LaCuOSe (P4/nmm): calculated and measured properties

Volume: calculated: PBE 18.37 Å³/atom; PBEsol 17.43 Å³/atom; HSEsol 17.6 Å³/atom; HSE06+D3 17.21 Å³/atom; PET-OMAD-S (machine-learned potential) 17.54 Å³/atom; LDA 16.9 Å³/atom; r²SCAN 18.14 Å³/atom; BEEF-vdW 18.75 Å³/atom; MACE-MPA-0 (machine-learned potential) 18.4 Å³/atom; LAK 19.03 Å³/atom; HSE06 18.23 Å³/atom; AM05 17.61 Å³/atom; SevenNet-0 (machine-learned potential) 18.36 Å³/atom; PBE0 18.22 Å³/atom | experiment: 18.19 Å³/atom (diffraction)
Band gap: calculated: r²SCAN 1.84 eV; GW (G0W0@HSE06) 2.74 eV; PBEsol 1.44 eV; PBE 1.49 eV; PBE0 3.22 eV; BLYP 1.32 eV; mBJ 1.82 eV; GW (G0W0@PBE) 2.49 eV; DD-r2SCANH with spin-orbit coupling, on the r2SCAN structure 2.80 eV; an optimally tuned hybrid with spin-orbit coupling 2.98 eV; r2SCAN+D3(BJ) 1.85 eV; LAK 1.99 eV; r2SCAN with spin-orbit coupling, on the r2SCAN structure 1.79 eV; LDA 1.40 eV | experiment: 2.8 eV (ZrCuSiAs type); 2.82 eV (tetragonal, direct)
Lattice constant c: calculated: RPBE 8.999 Å; B3LYP 9.102 Å; HSE06 8.855 Å; PBE 8.852 Å; vdW-DF3-opt2 8.688 Å; r²SCAN 8.814 Å; r2SCAN+D3 8.73 Å; revTPSS 8.649 Å; PBE0 8.85 Å; AM05 8.661 Å; BLYP 9.153 Å; LDA 8.536 Å; LAK 9.047 Å; PBEsol 8.642 Å | experiment: 8.812 Å; 8.798 Å; 8.797 Å (powder, X-ray diffraction); 8.801 Å
Lattice constant a: calculated: PBEsol 4.017 Å; PBE 4.075 Å; revPBE+D3 4.021 Å; SCAN 4.042 Å; HSE06+D3 4.005 Å; rev-vdW-DF2 4.055 Å; r2SCAN+rVV10 4.043 Å; PBE0 4.058 Å; r2SCAN0 4.054 Å; RPBE 4.115 Å; LDA 3.979 Å; r²SCAN 4.055 Å; vdW-DF2 4.181 Å; HSE06 4.058 Å | experiment: 4.067 Å (powder, X-ray diffraction); 4.067 Å